When Mg2Si (Fm-3m) is measured, the band gap is 0.77 eV (cubic). According to OFR2, Mg2Si (Fm-3m) has a calculated energy gap of 0.30 eV.

In experiments on LiI (Fm-3m), the band gap is 6.0 eV. At the DFT-LDA level, cubic LiI (lithium iodide) (Fm-3m) shows a calculated energy gap of 4.29 eV.

Measurements on Gd2O3 (Ia-3) find a band gap of 5.3 eV (approximate). At the revPBE level, bixbyite gadolinium(III) oxide shows a calculated energy gap of 3.18 eV.

In experiments on RbCu2VS4 (Ama2), the band gap is 1.45 eV (optical measurement). At the G0W0@r2SCAN level, orthorhombic rubidium copper vanadium sulfide (RbCu2VS4) (Ama2) (geometry optimized with r2SCAN) shows a calculated energy gap of 2.12 eV.

When HgIn2Te4 (I-4) is measured, the band gap is 0.86 eV (defect chalcopyrite, 298 K, structure assignment uncertain). At the r2SCANh level, defect chalcopyrite HgIn2Te4 (I-4) (on the r2SCAN+rVV10 structure) shows a calculated energy gap of 1.43 eV.

At the DD-RSH-CAM with spin-orbit coupling level, RuIn3 (P42/mnm) (on the r2SCAN structure) shows a calculated energy gap of 0.37 eV.

In experiments on BP (F-43m), the band gap is 1.97 eV (zinc blende, single crystal, 298 K, indirect, electroluminescence). At the G0W0@r2SCAN level, zinc-blende boron monophosphide (F-43m) (geometry optimized with r2SCAN) shows a calculated energy gap of 2.19 eV.

According to HSE, monoclinic ErCl3 (erbium(III) chloride) (C2/m) (remark: 4f levels left out) has a calculated energy gap of 6.66 eV.

When Ba5Ta4O15 (P-3m1) is measured, the optical gap is 3.97 eV (hexagonal layered perovskite, powder, 298 K, UV-vis diffuse reflectance). According to optB88-vdW, hexagonal perovskite Ba5Ta4O15 has a calculated energy gap of 3.09 eV.

At the HSEsol level, monoclinic Ca4GdO(BO3)3 (gadolinium calcium oxoborate) (Cm) shows a calculated energy gap of 6.12 eV.

Measurements on Bi2O3 (P21/c) find a band gap of 2.85 eV (α, monoclinic). According to PBE0, α-Bi2O3 (P21/c) (on the r2SCAN structure) has a calculated energy gap of 4.06 eV.

At the r2SCAN0 level, half-Heusler HfCoSb shows a calculated energy gap of 2.27 eV.